compound, space group, case, theory, volume [Å³/atom], lab value
tetragonal lead niobium titanium oxide (Pb2NbTiO6), #123, -, DFT (PBEsol), 12.7, -
Sb2Se, P4/nmm, -, PBE+D3(BJ), 25.4, -
trigonal hafnium molybdenum nitride (HfMoN2), #164, 7.5 GPa, DFT (PBEsol), 10.4, -
orthorhombic Ba2ZnBi2 intermetallic, #72, -, DFT (PBE), 38.6, "volume = 36.96 Å³/atom (200 K, diffraction)"
monoclinic molybdenum ruthenium phosphide (Mo3Ru3P2), #6, -, DFT (PBEsol), 14.0, -
trigonal magnesium zinc oxide (MgZn3O4), #156, uniaxially strained by -1% along [0001], DFT (PBE), 12.3, -
Cs2HgSe, Pm-3m, -, MACE-MPA-0 (machine-learned potential), 44.9, -
tetragonal Ge5Sn, #119, uniaxially strained by -0.75% along [001], DFT (PBE), 25.9, -
cubic CuAu intermetallic, #221, -, DFT (PBEsol), 14.4, CuAu (P4/mmm): volume = 14.39 Å³/atom (diffraction)
rhombohedral lanthanum scandium aluminum oxide (LaScAl2O6), #146, -, MACE-MPA-0+D3(BJ) (machine-learned potential), 10.5, -
HfZrTi2Si4, Pmmm, -, DFT (PBEsol), 15.8, -
tetragonal lanthanum nickel titanium oxide (La2NiTi3O10), #119, under biaxial strain of -1.5% in the (110) plane, SevenNet-0 (machine-learned potential), 12.2, -